DFT results

Q: What does DFT (PBE) give for multilayer Ti3C2 MXene?
A: The lattice constant a is 3.072 Å, the lattice constant c is 15.16 Å, the density is 4.491 g/cm³ and the mean distance to the nearest neighbour is 2.092 Å.

Task: estimate the DFT (PBE) result for rutile TiO2 (P42/mnm).
Answer: lattice constant a 4.647 Å, lattice constant c 2.968 Å, density 4.139 g/cm³, mean distance to the nearest neighbour 1.960 Å, shortest distance from Ti to its first shell of neighbours 1.960 Å and longest distance from Ti to its first shell of neighbours 2.004 Å
When TiO2 (P42/mnm) is measured, a = 4.593 Å (rutile) and the density is 4.17 g/cm³ (rutile, given as specific gravity).

Q: What does DFT (PBE) give for trigonal TiCo6Ge3Si3 (P3m1, trigonal) (biaxially strained by -2% in the (0001) plane)?
A: The lattice constant a is 4.853 Å, the lattice constant c is 7.659 Å, the density is 7.479 g/cm³, the mean distance to the nearest neighbour is 2.397 Å, the shortest distance from Si to its first shell of neighbours is 2.354 Å and the longest distance from Si to its first shell of neighbours is 2.544 Å.

Task: estimate the DFT (PBE) result for V4InC3 (P63/mmc).
Answer: lattice constant a 2.961 Å, lattice constant c 23.42 Å, density 6.623 g/cm³, mean distance to the nearest neighbour 2.152 Å, shortest distance from V to its first shell of neighbours 1.997 Å and longest distance from V to its first shell of neighbours 2.104 Å

Q: What does DFT (PBE) give for Sc3In2Al3N8 (Cm) (+2.25% biaxial strain in the (010) plane)?
A: The lattice constant a is 10.03 Å, the lattice constant b is 4.395 Å, the lattice constant c is 9.072 Å, the density is 5.191 g/cm³, the mean distance to the nearest neighbour is 2.109 Å and the shortest distance from In to its first shell of neighbours is 2.211 Å.

Q: What does DFT (PBE) give for tetragonal Zr9Fe2P4 (P4/mbm, tetragonal)?
A: The lattice constant a is 12.10 Å and the lattice constant c is 3.655 Å.

Task: estimate the DFT (PBE) result for tetragonal Sr3HfTi2O9 (P4/mmm, tetragonal) (at 4 GPa).
Answer: lattice constant a 3.996 Å, lattice constant c 11.88 Å, density 5.958 g/cm³, mean distance to the nearest neighbour 2.125 Å, shortest distance from O to its first shell of neighbours 1.917 Å and longest distance from O to its first shell of neighbours 2.091 Å

Q: What does PBE+D3(BJ) give for VOF3 (Pnc2) (-0.75% biaxial strain in the (100) plane)?
A: The lattice constant a is 4.885 Å, the lattice constant b is 4.888 Å, the lattice constant c is 11.41 Å, the density is 3.023 g/cm³, the mean distance to the nearest neighbour is 1.777 Å and the shortest distance from F to its first shell of neighbours is 1.720 Å.
In experiments on unstrained VOF3 (phase not stated), the density is 2.459 g/cm³ (293 K, pycnometry).